Simulation summary

Within PET-OMat-S (machine-learned potential), TiFe6Si6 in P6/mmm is found to have a volume of 12.0 Å³ per atom. Within LAK, HfSn3O8 in P2/m (with the lattice vectors of HfTi3O8) is found to have a computed smallest direct gap of 4.133 eV. Within GGA-PBE, ordered Hg0.5Cd0.5Se in P3m1 (under 4 GPa pressure) is found to have a change in volume of -7.317 %. NiNbO4 in P2/c was studied in GGA-PBEsol, where its volume equals 10.1 Å³ per atom. Within LDA+U, GeZrO4 in P-4m2 (with the lattice vectors of HfZrO4) is found to have a computed band gap of 0.30 eV. TaNbC2 in P4/mmm was studied in RPBE, where its bulk modulus equals 304 GPa. Within GGA-PBE, PdPt5Ge3 in Amm2 (under 8 GPa pressure) is found to have a density of states within about 0.2 eV of the Fermi level of 0.218 states/eV per atom. ordered Ca0.5Sr0.5TiO3 in Pmm2 ((001) biaxial strain, ε = -1.5%) was studied in PET-OMat-S (machine-learned potential), where its energy relative to the unstrained cell equals 2.184 meV/atom and its mean in-plane stress, positive in tension equals -1.268 GPa. TiSnO4 in Pnc2 (uniaxial strain ∥ [010]: -2.4%) was studied in PET-MAD-S 1.6 (machine-learned potential), where its volume equals 11.0 Å³ per atom. Within PET-MAD-S 1.6 (machine-learned potential), TiMoN2 in P-6m2 is found to have a shear modulus (Hill average) of 171.6 GPa, a Young's modulus (Hill average) of 414.7 GPa, an elastic constant C11 of 471.1 GPa, an elastic constant C12 of 157.7 GPa, an elastic constant C13 of 91.64 GPa and an elastic constant C33 of 508.0 GPa. Within PET-OMat-S (machine-learned potential), ordered AlP0.5As0.5 in P-4m2 (remark: without LO-TO splitting) is found to have a top optical phonon of 403 cm⁻¹. Within PET-MAD-S 1.6+D3(BJ) (machine-learned potential), ordered Zr0.5Hf0.25Ti0.25O2 in Immm ((001) biaxial strain, ε = -1.6%) is found to have a volume of 11.8 Å³ per atom. chromium(III) vanadate (CrVO4) in Cmmm was studied in MACE-MPA-0 (machine-learned potential), where its volume equals 10.2 Å³ per atom. Experiment gives CrVO4 (Cmcm) a volume of 11.38 Å³/atom (diffraction). Within PBEsol+D3, Na3SI in R3m is found to have a computed band gap of 2.54 eV. KLiTaNbO6 in R3 was studied in LDA (remark: doubtful: the result may have an error that comes from the set-up or the analysis), where its mean electron mass equals 1.32 electron masses. bcc columbium was studied in LDA, where its density of states at the Fermi level equals 1.530 states/eV per atom and its mean Fermi velocity equals 5.781 10⁵ m/s. Within CHGNet 0.3.0 (machine-learned potential), a nanosheet of In3Se2S (+1% in-plane biaxial strain) is found to have an energy relative to the unstrained cell of 0.654 meV/atom and a mean in-plane stress, positive in tension of 0.296 N/m. L10 PdFe in P4/mmm was studied in r²SCAN, where its net moment equals 1.72 μB per atom. Experimentally, PdFe (disordered fcc, Fm-3m) has a saturation moment per atom of 1.5 μB (298 K, atomically disordered). Within GGA-PBEsol, gallium sesquioxide (Ga2O3) in P3121 is found to have a static permittivity of 10.7. Measurements on Ga2O3 (β, monoclinic, C2/m) find a static permittivity of 10. Within GGA-PBE, Ag2PdSn in Pm ((100) biaxial strain, ε = -0.5%) is found to have a density of states within about 0.2 eV of the Fermi level of 0.371 states/eV per atom, an energy relative to the unstrained cell of 0.369 meV/atom and a mean in-plane stress, positive in tension of -0.613 GPa. Within GGA-PBE, Cs4InVP4 in I222 is found to have a lattice constant a of 6.311 Å, a lattice constant b of 7.964 Å, a lattice constant c of 14.33 Å, a density of 3.788 g/cm³, a mean distance to the nearest neighbour of 2.793 Å and a shortest distance from P to its first shell of neighbours of 2.323 Å. alpha-Sn in Fd-3m was studied in SevenNet-0 (machine-learned potential), where its volume equals 36.6 Å³ per atom. As measured, it has a volume of 34.19 Å³/atom (diffraction). CuBiOTe in P4/nmm (+1% biaxial strain in the (001) plane, other dimensions held) was studied in r²SCAN, where its mean distance to the nearest neighbour equals 2.511 Å, its shortest distance from Bi to its first shell of neighbours equals 2.365 Å and its longest distance from Bi to its first shell of neighbours equals 2.365 Å. C15 NaAu2 ((001) biaxial strain, ε = -0.5%) was studied in LDA, where its computed band gap equals 0.00 eV.